Calculated properties

formula & space group & system & experimental value & method & remark & result \\
\hline
SnSi11 & Pmm2 & - & - & r²SCAN & - & volumetric mass density 2.799 g/cm^3; mean distance to the closest neighbouring atom 2.371 angstrom; unit cell dimension a 3.907 angstrom; cell length b 11.75 angstrom; length of lattice vector c 5.527 angstrom; avg. NN distance at the Sn site (4 neighbors) 2.547 angstrom \\
IrSbSe & P213 & on the lattice of IrSbS & - & evGW0@r²SCAN & - & calculated bandgap 1.3 eV \\
Ti5WIn2 & I4/mmm & - & - & HSE & - & ΔE_f -0.2 eV per atom \\
NbPt2 & I4/mmm & - & NbPt2 (Immm): volume 15.60 Å³/atom (diffraction) & GGA-PBEsol & - & mean atomic volume 16 Å³/atom \\
Sc2In2YN5 & C2/m & - & - & GAM & - & calculated bandgap 1.4 eV \\
SrAu3 & R-3m & - & - & vdW-DF-cx & - & calculated bandgap 0.0 eV \\
BaRh2P2 & I4/mmm & - & - & r²SCAN & without LO-TO splitting & maximum zone-center phonon frequency (no LO-TO splitting) 379 cm-1 \\
Ba3SrSn2Te6 & Cm & - & - & HSE & - & calculated bandgap 1.9 eV \\
TeO3 & Pnna & - & - & SCAN & doubtful: it includes the strain energy of another functional's geometry & structural energy difference relative to the R-3c form 40.48 meV/atom \\
Zn2Ge2P2SbAs & P1 & - & - & GGA-PBEsol & doubtful & electron effective mass m* 0.05 mₑ \\
L12 MnPt3 & - & - & saturation moment per atom 1.01 μB & r²SCAN & - & net spin moment 1.1 Bohr magnetons per atom \\
Fr3TeS & P-6 & - & - & HSE & - & calculated bandgap 2.2 eV \\